Simulation summary

Q: What does DFT-PBEsol give for hexagonal HfGe (P6₃/mmc, no. 194) (NiAs-type input structure)?
A: The phonon-limited basal-plane resistivity at 300 K is 27.16 uOhm cm, the ρ_c (phonon-limited, 300 K) is 22.12 uOhm cm, the electron-phonon interaction constant lambda is 0.265 and the 300 K electron mean free path is 10.63 nm.
Measurements on HfGe (Pnma) find a resistivity of 160 μΩ cm (polycrystal, 293 K, four-probe).

Q: What does DFT-r2SCAN give for trigonal MgAu₂AgAl₂ (P3̄m1, no. 164)?
A: The phonon-limited basal-plane resistivity at 300 K is 7.911 uOhm cm, the ρ_c (phonon-limited, 300 K) is 11.06 uOhm cm, the electron-phonon interaction constant lambda is 0.414 and the 300 K electron mean free path is 13.49 nm.

Q: What does DFT-r2SCAN give for AgNi2In (P63/mmc) (on the lattice of MgNi2In)?
A: The phonon-limited basal-plane resistivity at 300 K is 12.72 uOhm cm, the ρ_c (phonon-limited, 300 K) is 11.33 uOhm cm, the electron-phonon interaction constant lambda is 0.301 and the 300 K electron mean free path is 8.865 nm.

Task: estimate the DFT-r2SCAN result for hexagonal TaRuAl (P6̄2m, no. 189) (remark: doubtful).
Answer: phonon-limited basal-plane resistivity at 300 K 105.7 uOhm cm, ρ_c (phonon-limited, 300 K) 172.6 uOhm cm, electron-phonon interaction constant lambda 0.576 and 300 K electron mean free path 4.564 nm

Task: estimate the DFT-PBEsol result for hexagonal ZrVB₄ (P6/mmm, no. 191).
Answer: phonon-limited basal-plane resistivity at 300 K 7.429 uOhm cm, ρ_c (phonon-limited, 300 K) 10.66 uOhm cm, electron-phonon interaction constant lambda 0.322 and 300 K electron mean free path 12.28 nm

Q: What does DFT-r2SCAN give for rhombohedral IrRu (R3̄m, no. 166)?
A: The phonon-limited basal-plane resistivity at 300 K is 6.526 uOhm cm, the ρ_c (phonon-limited, 300 K) is 6.882 uOhm cm, the electron-phonon interaction constant lambda is 0.547 and the 300 K electron mean free path is 6.720 nm.

Q: What does DFT-PBEsol give for C40 VSi₂?
A: The phonon-limited basal-plane resistivity at 300 K is 61.81 uOhm cm, the ρ_c (phonon-limited, 300 K) is 32.59 uOhm cm, the electron-phonon interaction constant lambda is 0.369 and the 300 K electron mean free path is 4.234 nm.
Experiment gives it a resistivity of 59.6 μΩ cm (CrSi2 type, single crystal, in the basal plane, 298 K) and a resistivity of 34.1 μΩ cm (CrSi2 type, single crystal, along c, 298 K).

Task: estimate the DFT-PBEsol result for LaCuGa2Al4 (P4/mmm) (on the lattice of LaAuGa2Al4).
Answer: phonon-limited basal-plane resistivity at 300 K 21.45 uOhm cm, ρ_c (phonon-limited, 300 K) 32.01 uOhm cm, electron-phonon interaction constant lambda 0.319 and 300 K electron mean free path 10.11 nm

Q: What does DFT-r2SCAN give for tetragonal TiNbPt₆ (P4/mmm, no. 123) (using the TiNbRu₆ cell parameters)?
A: The phonon-limited basal-plane resistivity at 300 K is 33.21 uOhm cm, the ρ_c (phonon-limited, 300 K) is 44.11 uOhm cm, the electron-phonon interaction constant lambda is 0.394 and the 300 K electron mean free path is 4.648 nm.

Q: What does DFT-r2SCAN give for hexagonal YVB₄ (P6/mmm, no. 191)?
A: The phonon-limited basal-plane resistivity at 300 K is 9.214 uOhm cm, the ρ_c (phonon-limited, 300 K) is 22.21 uOhm cm, the electron-phonon interaction constant lambda is 0.225 and the 300 K electron mean free path is 16.64 nm.

Task: estimate the DFT-PBEsol result for rhombohedral Mo₂CGe (R3m, no. 160) (using the V₂CGe cell parameters).
Answer: phonon-limited basal-plane resistivity at 300 K 30.34 uOhm cm, ρ_c (phonon-limited, 300 K) 40.30 uOhm cm, electron-phonon interaction constant lambda 1.124 and 300 K electron mean free path 2.837 nm

Q: What does DFT-r2SCAN give for TiIr2In (I4/mmm) (on the lattice of HfIr2In)?
A: The phonon-limited basal-plane resistivity at 300 K is 66.49 uOhm cm, the ρ_c (phonon-limited, 300 K) is 7.310 uOhm cm, the electron-phonon interaction constant lambda is 0.286 and the 300 K electron mean free path is 11.10 nm.

Task: estimate the DFT-PBEsol result for tetragonal Mo₃Si₄ (I4/mmm, no. 139).
Answer: phonon-limited basal-plane resistivity at 300 K 37.01 uOhm cm, ρ_c (phonon-limited, 300 K) 38.22 uOhm cm, electron-phonon interaction constant lambda 0.182 and 300 K electron mean free path 11.09 nm

Q: What does DFT-PBEsol give for HfMoSi (P-62m) (on the lattice of TaMoSi)?
A: The phonon-limited basal-plane resistivity at 300 K is 124.3 uOhm cm, the ρ_c (phonon-limited, 300 K) is 40.38 uOhm cm, the electron-phonon interaction constant lambda is 0.744 and the 300 K electron mean free path is 2.088 nm.

Task: estimate the DFT-r2SCAN result for tetragonal MgY₂Cu (P4/mmm, no. 123) (remark: doubtful).
Answer: phonon-limited basal-plane resistivity at 300 K 31.93 uOhm cm

Q: What does DFT-r2SCAN give for hexagonal LaRuGe (P6₃/mmc, no. 194)?
A: The phonon-limited basal-plane resistivity at 300 K is 50.08 uOhm cm, the ρ_c (phonon-limited, 300 K) is 64.47 uOhm cm, the electron-phonon interaction constant lambda is 0.673 and the 300 K electron mean free path is 3.106 nm.

Q: What does DFT-r2SCAN give for tetragonal ordered V₃W₀.₅Mo₀.₅ (P4/mmm, no. 123)?
A: The phonon-limited basal-plane resistivity at 300 K is 16.95 uOhm cm, the ρ_c (phonon-limited, 300 K) is 17.11 uOhm cm, the electron-phonon interaction constant lambda is 0.958 and the 300 K electron mean free path is 2.949 nm.

Task: estimate the DFT-r2SCAN result for Ti5WGa2 (I4/mmm) (remark: doubtful).
Answer: phonon-limited basal-plane resistivity at 300 K 70.36 uOhm cm, ρ_c (phonon-limited, 300 K) 155.0 uOhm cm, electron-phonon interaction constant lambda 0.764 and 300 K electron mean free path 1.498 nm

Q: What does DFT-r2SCAN give for rhombohedral Ti₂Nb₃ (R3̄m, no. 166) (using the Ti₂W₃ cell parameters)?
A: The phonon-limited basal-plane resistivity at 300 K is 46.30 uOhm cm, the ρ_c (phonon-limited, 300 K) is 54.77 uOhm cm, the electron-phonon interaction constant lambda is 1.165 and the 300 K electron mean free path is 1.651 nm.

Q: What does DFT-r2SCAN give for rhombohedral Ta₂W₃Ru₂ (R3̄m, no. 166)?
A: The phonon-limited basal-plane resistivity at 300 K is 57.18 uOhm cm, the ρ_c (phonon-limited, 300 K) is 53.37 uOhm cm, the electron-phonon interaction constant lambda is 1.049 and the 300 K electron mean free path is 2.657 nm.

Task: estimate the DFT-r2SCAN result for trigonal MgScTi (P3m1, no. 156) (remark: doubtful).
Answer: phonon-limited basal-plane resistivity at 300 K 112.0 uOhm cm, ρ_c (phonon-limited, 300 K) 350.6 uOhm cm, electron-phonon interaction constant lambda 0.506 and 300 K electron mean free path 1.959 nm

Q: What does DFT-PBEsol give for trigonal TaNb₂Si₃C₆ (P3m1, no. 156) (using the TaTi₂Si₃C₆ cell parameters)?
A: The phonon-limited basal-plane resistivity at 300 K is 82.12 uOhm cm, the ρ_c (phonon-limited, 300 K) is 362.8 uOhm cm, the electron-phonon interaction constant lambda is 0.599 and the 300 K electron mean free path is 2.584 nm.

Task: estimate the DFT-r2SCAN result for TaHfWMo (P4mm).
Answer: phonon-limited basal-plane resistivity at 300 K 15.57 uOhm cm, ρ_c (phonon-limited, 300 K) 17.99 uOhm cm, electron-phonon interaction constant lambda 0.821 and 300 K electron mean free path 4.069 nm

Task: estimate the DFT-r2SCAN result for tetragonal Cd₂ScGe (P4/mmm, no. 123) (using the Mg₂ScGe cell parameters).
Answer: phonon-limited basal-plane resistivity at 300 K 9.940 uOhm cm, ρ_c (phonon-limited, 300 K) 13.12 uOhm cm, electron-phonon interaction constant lambda 0.267 and 300 K electron mean free path 13.77 nm